First-principles data

MgAu₂SiS₄ (space group Pmn2₁), sheet, 1 monolayer | LDA (remark: doubtful: it includes the strain energy of another functional's geometry) | cleavage energy 0.41 J/m2
ordered Ge₀.₃₇₅Si₀.₆₂₅ (space group P3m1), As-for-Ge substitution (site 3 of 3), 1-in-12 replacement | PBE (remark: doubtful) | substitution energy 0.32 eV
defect chalcopyrite ZnIn₂Se₄, neutral Zn-site vacancy, 35-atom simulation cell, -1% equibiaxial strain parallel to (001) | PBE (remark: doubtful) | net spin moment of the cell 0.232 μB | largest spin moment on one atom 0.051 μB
MgGeTiSnO₆ (space group R3) | PBE | energy of formation -2.10 eV/atom
In3GaAl4P6As2 (space group Cm) | PET-OMAD-S (machine-learned potential) | volume 22.8 Å³/atom
ordered W₀.₅Mo₀.₅O₂ (space group P6̄m2), neutral Mo-site vacancy, 24-atom supercell, referenced to the pure elements | LDA (remark: doubtful: it includes the strain energy of another functional's geometry) | defect formation energy 6.75 eV
SnCa₃Hf₄O₁₂ (space group Im3̄) | PBEsol | density 7.336 g/cm³ | mean distance to the nearest neighbour 2.151 Å | lattice constant a 8.033 Å | mean distance from Ca to its 4 nearest neighbours 2.324 Å
TiMoGeSi₃ (space group C2), (100) surface plane, 8.3 Å thick | PBE | theoretical band gap 0.00 eV
naquite (FeSi), (001) surface plane, 4.4 Å thick | CHGNet 0.3.0 (machine-learned potential) | surface energy 1.10 J/m2
ordered Hf₀.₂₅Zr₀.₂₅Ti₀.₅O₂ (space group P1) | r2SCAN (remark: doubtful: it includes the strain energy of another functional's geometry) | energy of mixing from HfTiO4 and ZrTiO4 in the P21 structure 0.492 meV/atom
NiAl₃ (space group R3̄m), Cd-for-Al substitution (3-fold site), x_Cd = 16.7% | r2SCAN | density of states within about 0.4 eV of the Fermi level 0.399 states/eV per atom
LaAlO₃ (space group I4/mcm), (100) surface plane, 5.4 Å thick | PBE | surface energy 1.04 J/m2
MgZn5S3Te3 (space group Pm), neutral Zn vacancy (site 5 of 5), 24-atom cell | r2SCAN | mean outward shift of the defect site's first shell of neighbours -0.136 Å | largest shift of a host atom 0.201 Å
LaNi₂Si₂ (space group I4/mmm) | PBEsol | volume 15.9 Å³/atom
Fe₂CoNiB₂ (space group Fmm2), (110) surface plane, 7.2 Å thick | PBE | mean distance to the nearest neighbour 2.035 Å | distance between the film's outermost nuclei 6.416 Å | shortest distance between two atoms 1.916 Å
rhombohedral Bi2Se3 (space group R-3m), sheet, 2 layers | PBE+D3(BJ) | cleavage energy 0.41 J/m2
TiVO4 (space group Pmn21) | PBEsol | lattice constant a 3.723 Å | lattice constant b 5.903 Å | lattice constant c 8.788 Å | density 2.800 g/cm³ | mean distance to the nearest neighbour 1.799 Å | shortest distance between two atoms 1.708 Å
ordered In₀.₅Ga₀.₅Se (space group P3m1), sheet, 1 monolayer | vdW-DF-C09 (remark: doubtful: it includes the strain energy of another functional's geometry) | energy of formation -0.47 eV/atom
Hf₃Zr₃CN₅ (space group Cm), neutral Hf-site vacancy (site 1 of 3), 36-atom supercell, referenced to the pure elements | MS2 (remark: doubtful: it includes the strain energy of another functional's geometry) | defect formation energy 5.11 eV
NbNO (space group I41md), (110) surface, 4.2 Å film | PBE | ionization energy 5.55 eV
HfSSe (space group P3m1), neutral S-site vacancy (site 1 of 4), 36-atom supercell, referenced to the pure elements | optB88-vdW (remark: doubtful: it includes the strain energy of another functional's geometry) | defect formation energy 4.44 eV
Ti₂PBr (space group P6̄m2) | PBE | volume 17.1 Å³/atom
ScSbSeTe₂ (space group Cm), Ge-for-Sc substitution (9-fold site), 1-in-6 replacement | PBE+D3(BJ) (remark: doubtful) | net spin moment of the cell 0.225 μB | largest spin moment on one atom 0.046 μB
Hf2SnS6 (space group P-3m1) | HSE06 | theoretical widest gap near the Fermi level 1.868 eV | theoretical gap between filled and empty levels 1.868 eV
ordered Ge₀.₂₅Si₀.₇₅ (space group Pmn2₁), +1.5% biaxial strain in the (001) plane | HSE06 | theoretical widest gap near the Fermi level 0.910 eV | theoretical gap between filled and empty levels 0.910 eV
InBPAs (space group P3m1), (11-20) surface, 7.4 Å film | PBE (remark: doubtful: it includes the strain energy of another functional's geometry) | surface energy 0.14 J/m2
In2GaAlO6 (space group P-6m2), neutral In-on-Ga antisite, 40-atom cell | HSE06@PBE | theoretical widest gap near the Fermi level 3.385 eV | theoretical gap between filled and empty levels 3.385 eV
BiInSe₃ (space group R3m), sheet, 3L | GLLB-SC | theoretical band gap 1.12 eV; vs measured: BiInSe3 (alloy, R-3m): band gap 0.85 eV (film, optical)
ZrTa₃C₄ (space group Pm3̄m) | LAK (remark: doubtful: it includes the strain energy of another functional's geometry) | energy of formation -0.75 eV/atom
Mg₂Hf₃O₈ (space group P6₃mc), In-for-Mg substitution (4-fold site), 1-in-4 replacement | HSEsol | theoretical widest gap near the Fermi level 3.644 eV | theoretical gap between filled and empty levels 0.000 eV
ScInGa₂O₆ (space group P3̄m1) | SevenNet-0 (machine-learned potential) | bulk modulus 168 GPa
TaNb₂P₃ (space group P6̄m2) | r2SCAN | volume 15.9 Å³/atom